{"formula": "LiNi2Si", "sg": "No. 225", "case": "on the lattice of LiCu2Si", "xc": "WC", "density of states within about 0.2 eV of the Fermi level [states/eV per atom]": 0.647, "mean Fermi velocity [10⁵ m/s]": 4.763, "largest spin moment on one atom [μB]": 0.000}
{"formula": "silver(I) oxide (Ag2O)", "sg": "No. 164", "case": "on the lattice of Ti2O", "xc": "GGA-PBEsol", "density of states within about 0.2 eV of the Fermi level [states/eV per atom]": 0.518, "mean Fermi velocity [10⁵ m/s]": 4.747, "Drude plasma energy (mean over directions) [eV]": 5.593, "Drude plasma energy (in the basal plane) [eV]": 5.542, "Drude plasma energy (along c) [eV]": 5.696, "resistivity times mean free path, ρλ (mean over directions) [10⁻¹⁶ Ω m²]": 8.923}
{"formula": "NaTl-type LiGa", "case": "-2% biaxial strain in the (001) plane", "xc": "GGA-PBEsol", "remark": "doubtful", "density of states within about 0.2 eV of the Fermi level [states/eV per atom]": 0.130, "Drude plasma energy (mean over directions) [eV]": 3.087, "Drude plasma energy (in the basal plane) [eV]": 2.960, "Drude plasma energy (along c) [eV]": 3.328, "resistivity times mean free path, ρλ (mean over directions) [10⁻¹⁶ Ω m²]": 38.20, "resistivity times mean free path, ρλ (in the basal plane) [10⁻¹⁶ Ω m²]": 43.41}
{"formula": "TaW3", "sg": "No. 221", "case": "on the lattice of TaCo3", "xc": "DFT-LDA", "density of states within about 0.2 eV of the Fermi level [states/eV per atom]": 0.980, "mean Fermi velocity [10⁵ m/s]": 4.922}
{"formula": "B20 PtAl", "sg": "No. 198", "case": "at 5 GPa", "xc": "DFT-LDA", "density of states within about 0.2 eV of the Fermi level [states/eV per atom]": 0.197}
{"formula": "Hf2Cd", "sg": "No. 139", "xc": "GGA-PBEsol", "density of states within about 0.2 eV of the Fermi level [states/eV per atom]": 0.661, "mean Fermi velocity [10⁵ m/s]": 3.612, "shear modulus (Hill average) [GPa]": 46.50, "Young's modulus (Hill average) [GPa]": 120.6, "elastic constant C11 [GPa]": 193.4, "elastic constant C12 [GPa]": 27.87}
{"formula": "tungsten (W)", "observed": "shear modulus 160.2 GPa (295 K, Voigt-Reuss-Hill average of ultrasonic elastic constants), Young's modulus 406 GPa (bcc, 298 K), C11 517 GPa (bcc, single crystal), C12 204.4 GPa (bcc, 298 K)", "xc": "GGA-PBEsol", "density of states within about 0.2 eV of the Fermi level [states/eV per atom]": 0.450, "mean Fermi velocity [10⁵ m/s]": 8.220, "shear modulus (Hill average) [GPa]": 157.2, "Young's modulus (Hill average) [GPa]": 406.6, "elastic constant C11 [GPa]": 547.5, "elastic constant C12 [GPa]": 216.8}
{"formula": "Pt2Al3", "sg": "No. 164", "case": "at 5 GPa", "xc": "r²SCAN", "density of states within about 0.2 eV of the Fermi level [states/eV per atom]": 0.164, "Drude plasma energy (mean over directions) [eV]": 5.615, "Drude plasma energy (in the basal plane) [eV]": 6.146, "Drude plasma energy (along c) [eV]": 4.366, "resistivity times mean free path, ρλ (mean over directions) [10⁻¹⁶ Ω m²]": 16.95, "resistivity times mean free path, ρλ (in the basal plane) [10⁻¹⁶ Ω m²]": 14.14}
{"formula": "HfNbN", "sg": "No. 129", "case": "on the lattice of TaNbN", "xc": "DFT-LDA", "density of states within about 0.2 eV of the Fermi level [states/eV per atom]": 0.624}
{"formula": "cubic Laves phase HfW2", "case": "+1% uniaxial strain along [111]", "xc": "r²SCAN", "density of states within about 0.2 eV of the Fermi level [states/eV per atom]": 0.387, "energy relative to the unstrained cell [meV/atom]": 1.603, "uniaxial stress, positive in tension [GPa]": 2.867}
{"formula": "Nb3Sb", "sg": "Pm-3n", "case": "-2.4% uniaxial strain along [001]", "xc": "vdW-DF2", "remark": "doubtful", "density of states within about 0.2 eV of the Fermi level [states/eV per atom]": 0.471}
{"formula": "body-centered cubic tantalum", "xc": "GGA-PBE", "density of states within about 0.2 eV of the Fermi level [states/eV per atom]": 1.352, "mean Fermi velocity [10⁵ m/s]": 5.868}